{"formula": "rocksalt lithium chloride", "case": "ε_biax = +1.6% in the (110) plane", "xc": "DFT-PBE", "average volume per atom [A^3/atom]": 17.4, "observed": "unstrained LiCl (Fm-3m): volume 17.00 Å³/atom (diffraction)"}
{"formula": "Sr2ZrTiO6", "sg": "#123", "xc": "DFT-PBE", "average volume per atom [A^3/atom]": 13.4}
{"formula": "CdZnO2", "sg": "#160", "xc": "DFT-PBEsol", "average volume per atom [A^3/atom]": 13.8}
{"formula": "Na2CoRe2O8", "sg": "#2", "xc": "PBE+U", "average volume per atom [A^3/atom]": 12.8}
{"formula": "willemite-II Si3N4", "sg": "I-43d", "xc": "AM05", "average volume per atom [A^3/atom]": 9.7, "observed": "Si3N4 (P63/m): volume 10.40 Å³/atom (295 K, diffraction)"}
{"formula": "As4S4TeSe", "sg": "Imm2", "case": "+3% uniaxial strain along [100]", "xc": "r2SCAN+D3(BJ)", "average volume per atom [A^3/atom]": 29.2}
{"formula": "MnZn", "sg": "#221", "xc": "DFT-PBE", "average volume per atom [A^3/atom]": 13.5, "observed": "volume 14.47 Å³/atom (diffraction)"}
{"formula": "HgMnSi", "sg": "F-43m", "xc": "DFT-PBE", "remark": "not the ground state", "average volume per atom [A^3/atom]": 20.4}